[DFT (PBE)] Cd2SnGeO6 (space group R3): volume = 11.9 Å³ per atom
[PET-OMat-S+D3(BJ) (machine-learned potential)] trigonal ordered SnS0.5Se1.5 (space group No. 156), biaxial ε∥ = -0.75%, (0001) plane: volume = 24.7 Å³ per atom
[MACE-MPA-0 (machine-learned potential)] monoclinic SnGeSiO6 (space group No. 3): volume = 17.6 Å³ per atom
[DFT (PBEsol)] trigonal In3GaN3As (space group No. 156), biaxial ε∥ = +1%, (11-20) plane: volume = 17.1 Å³ per atom
[MACE-MPA-0 (machine-learned potential)] Zn3InGaO6 (space group R3m): volume = 12.3 Å³ per atom
[SCAN] rock-salt germanium monoselenide: volume = 22.0 Å³ per atom [experimental value: GeSe (Pnma): volume = 22.57 Å³/atom (diffraction)]
[DFT (LDA)] orthorhombic SnGe3SSe3 (space group No. 25), under an applied pressure of 2 GPa: volume = 21.2 Å³ per atom
[DFT (r2SCAN)] trigonal KTlI2 (space group No. 164): volume = 44.5 Å³ per atom
[PET-OMat-S (machine-learned potential)] tetragonal MnNi3Al2 (space group No. 123), -2.25% [100] uniaxial strain: volume = 12.1 Å³ per atom
[PET-OMAD-S (machine-learned potential)] RbOH (space group P21/m): volume = 16.5 Å³ per atom
[GFN1-xTB (tight binding)] orthorhombic ordered W0.25Mo0.75S2 (space group No. 44), biaxial ε∥ = -0.5%, (010) plane (remark: doubtful: it relaxed to a cell whose proportions differ from the given one's by over 8%): volume = 17.4 Å³ per atom
[DFT (PBEsol)] tetragonal LaYAl2O6 (space group No. 123): volume = 10.4 Å³ per atom
[PBE+D3(BJ)] monoclinic CuGaBr4 (space group No. 12): volume = 24.8 Å³ per atom
[MACE-MPA-0 (machine-learned potential)] rhombohedral CoAg (space group No. 166): volume = 14.6 Å³ per atom
[DFT (r2SCAN)] L12 LaPb3 (space group Pm-3m), -2% biaxial strain in the (001) plane: volume = 29.9 Å³ per atom [experimental value: unstrained LaPb3 (Pm-3m): volume = 30.16 Å³/atom (diffraction)]
[DFT (r2SCAN)] B2 TiZn: volume = 15.2 Å³ per atom
[DFT (PBE)] hexagonal Tl3Mg (space group No. 194): volume = 28.4 Å³ per atom
[PET-OMAD-S (machine-learned potential)] AlCu (space group R-3m), +0.5% uniaxial strain along [0001]: volume = 13.3 Å³ per atom [experimental value: unstrained AlCu (C2/m): volume = 14.03 Å³/atom (diffraction)]
[DFT (r2SCAN)] cubic Ba2TiSnO6 (space group No. 225), biaxial ε∥ = +1.6%, (001) plane: volume = 13.7 Å³ per atom
[Buckingham (force field)] anatase (titania), biaxial ε∥ = -1%, (100) plane: volume = 11.2 Å³ per atom [experimental value: unstrained TiO2 (I41/amd): volume = 12.01 Å³/atom (diffraction)]
[revPBE+D3] GaAlN2 (space group R-3m), +1% biaxial strain in the (0001) plane: volume = 9.1 Å³ per atom
[DFT (PBEsol)] beta-Li3PO4 (space group Pmn21): volume = 9.6 Å³ per atom [experimental value: volume = 9.72 Å³/atom (diffraction)]
[DFT (PBE)] high quartz (silicon dioxide): volume = 14.0 Å³ per atom [experimental value: volume = 13.23 Å³/atom (diffraction)]
[MACE-MPA-0 (machine-learned potential)] orthorhombic NaLiTa2Se6 (space group No. 65): volume = 24.0 Å³ per atom
[DFT (LDA)] La2GaBO6 (space group Fm-3m): volume = 10.0 Å³ per atom
[SevenNet-0 (machine-learned potential)] Tl3NbSe4 (space group I-43m): volume = 32.5 Å³ per atom
[r2SCAN+rVV10] hexagonal Ga2NBr (space group No. 187): volume = 21.1 Å³ per atom
[DFT (PBEsol)] hexagonal NdAuSn (space group No. 186): volume = 24.2 Å³ per atom
[SCAN] tetragonal PbAl2Te4 (space group No. 97): volume = 32.5 Å³ per atom
[MACE-MPA-0+D3(BJ) (machine-learned potential)] NiBrI (space group R3m): volume = 25.8 Å³ per atom
[PBE+D3(BJ)] Tl3AsSe2S (space group Cm), at 8 GPa: volume = 23.2 Å³ per atom
[revPBE+D3(BJ)] tetragonal ordered InP0.5As0.5 (space group No. 115): volume = 26.5 Å³ per atom